At the DFT (r2SCAN) level, LiFeCr₂O₈ in P4̄, tetragonal shows a volume of 20 Å³/atom.
At the DFT (r2SCAN) level, MgRu₅Sn₄ in R3̄m, rhombohedral shows a magnetic moment of 0.0 μB per atom.
At the DFT (r2SCAN) level, Ti₃Pt₃Sn₂Ge in P3m1, trigonal shows a volume of 19 Å³/atom.
At the r2SCAN+rVV10 level, Mg(OH)₂ in Pmc2₁, orthorhombic shows a volume of 8 Å³/atom. Experimentally, Mg(OH)2 (P-3m1) has a volume of 8.15 Å³/atom (diffraction).
According to PBE0, BaSc₂F₈ in C2, monoclinic has a calculated E_gap of 9.7 eV.
At the DFT-PBE level, KBaIrP2 in Cmcm shows a magnetic moment of 0.0 μB per atom.
According to DFT (r2SCAN), LiCaSb in P63/mmc has a ΔEf of -1.1 eV per atom.
At the DFT (r2SCAN) level, PtS in P42/mmc shows a bulk modulus K of 144 GPa.
According to DFT (r2SCAN), BaPdP₂ in Cmcm, orthorhombic has a bulk modulus K of 65 GPa.
At the hybrid DFT (HSE06) level, TlCuZrS₃ in Cmcm, orthorhombic shows a ΔEf of -1.1 eV per atom.
According to DFT (r2SCAN), rock-salt PbSe in Fm-3m has a magnetic moment of 0.0 μB per atom.
At the r2SCAN linear response level, FeCo₃ in Fm3̄m, cubic (transition: Curie) shows a Weiss constant θ from linear-response Jij of 2692 K and a magnon bandwidth from linear-response theory of 1436 meV.